Simulation summary

## monoclinic Fe₂SeS₃ [#7]
r²SCAN+rVV10 results
formation energy: -0.5 eV/atom

## monoclinic CuTe (copper monotelluride) [#14]
r²SCAN+rVV10 results
bulk modulus: 57 GPa

## rhombohedral FeMn₂SbO₆ [#146]
r²SCAN+U results
largest atomic moment: 4.16 μB
magnetisation: 0.51 T
lead of parallel spins over the best other order: -95.8 meV per magnetic atom
experiment: FeMn2SbO6 (ilmenite-type, Fe/Sb disordered, R-3): saturation moment per atom 0.435 μB (ceramic, 10 K, SQUID magnetometry)

## monoclinic Hg₄Au₃Ag₅P₈ [#10]
r²SCAN+rVV10 results
bulk modulus: 73 GPa